Q: What does DFT (r2SCAN) give for CsKMoOF$_{5}$ in #44 (-1% biaxial strain in the (010) plane)?
A: The largest spin moment on one atom is 0.896 μB, the energy relative to the unstrained cell is 0.602 meV/atom and the mean in-plane stress, positive in tension is -0.215 GPa.

Task: estimate the LMBJ result for LaMnSbO6 in P312.
Answer: largest spin moment on one atom 2.546 μB

Q: What does DFT (r2SCAN) give for DyHO$_{2}$ in #11?
A: The largest spin moment on one atom is 4.850 μB.
Experimentally, it has an ordered moment of 9.4 μB (monoclinic, for Dy, 4.2 K).

Q: What does DFT (LDA) give for Rb2VI5Br in I4mm?
A: The largest spin moment on one atom is 1.279 μB.

Task: estimate the DFT-PBE result for TaNiB$_{2}$ in #62.
Answer: largest spin moment on one atom 0.000 μB

Q: What does DFT-PBEsol give for Ba2NiF6 in I4/mmm?
A: The largest spin moment on one atom is 1.640 μB.
Measurements on Ba2NiF6 (I4/mmm) find an ordered moment of 1.9 μB (tetragonal, for Ni, 4.2 K).

Task: estimate the SOGGA result for SrCo2NiF8 in P2/m (remark: not the ground state).
Answer: largest spin moment on one atom 2.712 μB

Q: What does DFT (r2SCAN) give for Mn$_{3}$WO$_{6}$ in #148 (-0.5% uniaxial strain along [11-20]) (remark: not the ground state)?
A: The largest spin moment on one atom is 4.492 μB, the energy relative to the unstrained cell is 0.138 meV/atom and the uniaxial stress, positive in tension is -0.677 GPa.
In experiments on unstrained Mn3WO6 (Ni3TeO6-type, R3), the ordered moment is 4.4 μB (for Mn, 5 K, neutron powder diffraction).

Q: What does MVS give for La$_{2}$MnZnAs$_{2}$S$_{2}$ in #115 (+1% biaxial strain in the (100) plane, other dimensions held)?
A: The largest spin moment on one atom is 4.153 μB.

Q: What does DFT (r2SCAN) give for Sr2CoN2O8 in C2/m (at 8 GPa) (remark: doubtful: differences from other cells or methods may come from unequal k-meshes, smearings or other settings)?
A: The largest spin moment on one atom is 1.014 μB.

Task: estimate the HSEsol result for Rb$_{4}$RuO$_{4}$ in #12.
Answer: largest spin moment on one atom 1.354 μB

Task: estimate the hybrid DFT (HSE06) result for CoGa2O6 in Pnnm (spins ferromagnetic).
Answer: largest spin moment on one atom 0.790 μB

Q: What does DFT-PBEsol give for Na$_{2}$NiPbO$_{4}$ in #10?
A: The largest spin moment on one atom is 1.549 μB.

Q: What does BEEF-vdW give for CrMn$_{2}$I$_{6}$ in #12 (+0.5% biaxial strain in the (001) plane)?
A: The largest spin moment on one atom is 4.423 μB, the energy relative to the unstrained cell is 0.250 meV/atom and the mean in-plane stress, positive in tension is 0.246 GPa.

Q: What does PBEsol+SOC give for HfVF$_{6}$ in #225?
A: The largest spin moment on one atom is 2.633 μB and the largest orbital moment on one atom, in size is 0.055 μB.

Q: What does revPBE0 give for C$_{4}$H$_{24}$Cl$_{2}$N$_{8}$NiO$_{8}$S$_{4}$ in #2?
A: The largest spin moment on one atom is 1.708 μB.

Q: What does PBEsol+SOC give for Sn$_{2}$CoN$_{2}$ in #139 (remark: doubtful)?
A: The largest spin moment on one atom is 1.336 μB.

Task: estimate the DFT-PBEsol result for UPd2Si2 in No. 139 ((001) in-plane biaxial strain of +2.4%) (remark: doubtful: the result may have an error that comes from the set-up or the analysis).
Answer: largest spin moment on one atom 1.922 μB
Experiment gives UPd2Si2 (I4/mmm) an ordered moment of 2.2 μB (for U, give or take 0.1, at 5 K, by neutron diffraction, on a single crystal).

Task: estimate the DFT (r2SCAN) result for VIn$_{3}$O$_{6}$ in #146 (spins alternating (10-10) planes).
Answer: largest spin moment on one atom 1.802 μB

Q: What does mTASK give for MnSe in #164?
A: The largest spin moment on one atom is 4.556 μB.

Task: estimate the PBEsol+SOC result for gillespite-type SrCrSi$_{4}$O$_{10}$.
Answer: largest spin moment on one atom 3.517 μB and largest orbital moment on one atom, in size 0.039 μB

Q: What does DFT (r2SCAN) give for VNbO$_{4}$ in #15?
A: The largest spin moment on one atom is 1.766 μB and the energy relative to the P-421m structure is 83.75 meV/atom.

Q: What does LDA+U give for CaCoF6 in R-3m (on the lattice of BaCoF6)?
A: The largest spin moment on one atom is 3.484 μB.

Q: What does rSCAN give for Rb$_{4}$MoS$_{4}$ in #215 (+1.2% shear strain between [110] and [001])?
A: The largest spin moment on one atom is 1.180 μB.